Simulation summary

formula	space group	expt.	method	remark	result
bilayer with WSeS on top of WS₂	-	-	HSE06 with r²SCAN's spin-orbit shift	-	theoretical bandgap of WS₂ 2.04 eV; theoretical bandgap of WSeS 1.90 eV
cubic Ca(100)/Ruddlesden-Popper Ca₃Ti₂O₇(100) contact	-	-	r²SCAN+rVV10 with HSE06 band edges	this method failed a lab check: a barrier's change between two metals on one substrate	Ec − EF at the interface 0.240 eV; EF − Ev at the interface 3.79 eV
Fm-3m MgS(100) on I41/amd Mg2NF(001)	-	-	r²SCAN+rVV10	-	work per unit area to separate the interface into two free surfaces 0.563 J m⁻²; shortest nearest-neighbour distance across the interface 2.24 angstrom; interfacial dipole energy 0.908 eV
Al₀.₉₃₇₅Ga₀.₀₆₂₅As₀.₃₁₂₅P₀.₆₈₇₅/AlP heterojunction grown on Al₀.₉₃₇₅Ga₀.₀₆₂₅As₀.₃₁₂₅P₀.₆₈₇₅(001)	-	-	HSE06 + spin-orbit coupling	-	Ec(AlP) - Ec(Al₀.₉₃₇₅Ga₀.₀₆₂₅As₀.₃₁₂₅P₀.₆₈₇₅) -0.170 eV; Ev(Al₀.₉₃₇₅Ga₀.₀₆₂₅As₀.₃₁₂₅P₀.₆₈₇₅) - Ev(AlP) 0.204 eV; theoretical bandgap of Al₀.₉₃₇₅Ga₀.₀₆₂₅As₀.₃₁₂₅P₀.₆₈₇₅ 2.10 eV; theoretical bandgap of AlP 2.13 eV
cubic TaC(100)/triclinic HfZrO₄(001) [baddeleyite (001)]	-	-	r²SCAN+rVV10	-	shortest nearest-neighbour distance across the interface 2.02 angstrom; interfacial dipole energy -0.866 eV
Fm-3m Pt(111) on Pm-3m YB6(111)	-	-	r²SCAN+rVV10	-	work per unit area to separate the interface into two free surfaces 3.65 J m⁻²; shortest nearest-neighbour distance across the interface 2.14 angstrom; ΔΦ (Pt relative to YB₆) 1.63 eV
tetragonal Pt₃Ge(211)/orthorhombic Na₂PtO₂(011)	-	-	r²SCAN+rVV10	-	shortest nearest-neighbour distance across the interface 1.92 angstrom; interfacial dipole energy 3.41 eV
triclinic Ag₂Cr₂O₇ (silver dichromate)	P-1, #2	volume 13.74 Å³/atom (diffraction)	r²SCAN+rVV10	-	volume per atom 12.8 Å3/atom
Fm-3m Ag(111) on R-3m NaHoS2(0001), fit 2	-	-	r²SCAN+rVV10	this method failed a lab check: work of separation	work per unit area to separate the interface into two free surfaces 0.421 J m⁻²
Rh on Ge(111)	-	-	r²SCAN	-	interface energy E_int -1.71 J m⁻²
hexagonal Tc(0001)/fcc Al(111)	-	-	r²SCAN+rVV10	-	work per unit area to separate the interface into two free surfaces 4.93 J m⁻²; shortest nearest-neighbour distance across the interface 2.66 angstrom; ΔΦ (Tc relative to Al) 0.561 eV
tetragonal FePd(001)/fcc Au(100)	-	-	r²SCAN+rVV10	-	work per unit area to separate the interface into two free surfaces 3.76 J m⁻²; shortest nearest-neighbour distance across the interface 2.57 angstrom; ΔΦ (FePd relative to Au) -0.523 eV
InAs/AlAs heterojunction grown on In₀.₇₅Al₀.₂₅As₀.₄₃₇₅P₀.₅₆₂₅(001)	-	-	HSE06 + spin-orbit coupling	-	Ec(AlAs) - Ec(InAs) 0.791 eV; Ev(InAs) - Ev(AlAs) 0.557 eV; theoretical bandgap of InAs 0.317 eV; theoretical bandgap of AlAs 1.67 eV
hexagonal Mg(0001)/orthorhombic InGaN₂(010) [wurtzite (10-10)] contact, coincidence cell 3	-	-	r²SCAN+rVV10 with HSE06 band edges	this method failed a lab check: a barrier's change between two metals on one substrate	Ec − EF at the interface 0.00650 eV; EF − Ev at the interface 1.59 eV
SrHfO₃/YScO₃ heterojunction grown on KTaO₃(001)	-	-	a dielectric-dependent hybrid + spin-orbit coupling	-	Ev(SrHfO₃) - Ev(YScO₃) -0.576 eV; theoretical bandgap of SrHfO₃ 6.31 eV; theoretical bandgap of YScO₃ 6.53 eV
hexagonal Cr₂AlC(0001)/orthorhombic SrCaSi(001)	-	-	r²SCAN+rVV10	this method failed a lab check: work of separation	work per unit area to separate the interface into two free surfaces 2.31 J m⁻²